Computed values

As measured, FeSi (phase not stated) has a saturation moment per atom of 0.1 μB (5 K, disordered alloy, per Fe atom, magnetisation measurements). LDA predicts that FeSi [F-43m] has a total magnetic moment per atom of 0.59 μB per atom.
r²SCAN predicts that Mn2RbCsF8 [P4/nmm] has a total magnetic moment per atom of 0.67 μB per atom.
HSEsol predicts that FeZnO2 [P4/mmm] has a total magnetic moment per atom of 1.01 μB per atom.
In the lab, unstrained FeNi (alloy, Fm-3m) shows a saturation moment per atom of 1.64 μB (magnetic induction). LDA gives FeNi [P-6m2] (-2.4% uniaxial strain along [1-100], other dimensions held) a total magnetic moment per atom of 1.41 μB per atom.